When BaTiO3 [P21/m] is calculated with r²SCAN, the mean atomic volume is 17.8 Å³ per atom. When BaTiO3 (R3m) is measured, the volume is 12.85 Å³/atom (diffraction).

When BaSrY4O8 [F-43m] is calculated with PBEsol, the longitudinal acoustic velocity (polycrystalline average) is 5.726 km s⁻¹, the transverse acoustic velocity v_T in polycrystalline form is 2.728 km s⁻¹ and the θ_D from the mean sound velocity is 356.6 K.

When strontium scandium oxide (Sr2Sc2O5) [P4/mmm] is calculated with r2SCAN+D3(BJ), the orientationally averaged effective hole mass (harmonic average) is 1.171 m₀.

When In4PSb3 [R3m] (-1.5% biaxial strain in the (0001) plane) is calculated with PBEsol, the mean atomic volume is 31.6 Å³ per atom.

We ran r²SCAN on gallium aluminum phosphide (Ga2Al3P5) [Imm2] (on the lattice of Ga2Al3As5) and found that its mean nearest-neighbour distance is 2.454 angstrom and its mean P-site bond distance (CN = 4) is 2.457 angstrom.

When intermetallic Mg2ScSn [P4/mmm] (at 6 GPa) is calculated with BEEF-vdW, the electronic density of states near the Fermi level (within about 0.2 eV) is 0.365 states/eV per atom and the average v_F is 6.409 10⁵ m/s.

When copper aluminum sulfide (CuAlS2) [P6_3/mmc] (+1.2% uniaxial strain along [11-20]) is calculated with r²SCAN, the static dielectric constant is 9.3. Experimentally, unstrained CuAlS2 (I-42d) has a static permittivity of 7.

We ran PET-OMat-S (machine-learned potential) on scandium gold tin germanide (Sc4Au4Sn3Ge) [P-43m] and found that its Hill shear modulus is 40.46 GPa, its polycrystalline Young's modulus (Hill) is 105.5 GPa, its frequency of the highest optical mode at Γ in the computed cell is 225.8 1/cm, its excess enthalpy over a mechanical mixture of F-43m ScAuSn and F-43m ScAuGe is 7.932 meV per atom, its VRH Poisson's ratio is 0.304 and its longitudinal acoustic velocity (polycrystalline average) is 4.088 km s⁻¹.

We ran AM05 on titanium zinc nitride (Ti2ZnN) [P6_3/mmc] (+2% biaxial strain in the (0001) plane, other dimensions held) and found that its electronic density of states near the Fermi level (within about 0.2 eV) is 0.494 states/eV per atom, its total energy per atom referenced to zero strain is 11.21 meV per atom and its mean in-plane normal stress in the tension-positive convention is 7.186 GPa.

We ran HSE06 on strontium zirconium lead oxide (Sr4ZrPb3O12) [P-1] (+0.8% biaxial strain in the (010) plane) and found that its calculated minimum direct energy gap is 2.215 eV.

We ran PBEsol on Al2AsPSe6Te2 [P1] (remark: doubtful) and found that its ⟨ε_∞⟩ is 11.65 and its mean long-wavelength refractive index is 3.413.

When Pt [Fm-3m] (+0.75% biaxial strain in the (111) plane) is calculated with r2SCAN+SOC, the mean atomic volume is 15.4 Å³ per atom. In the lab, unstrained Pt (Fm-3m) shows a volume of 15.09 Å³/atom (diffraction).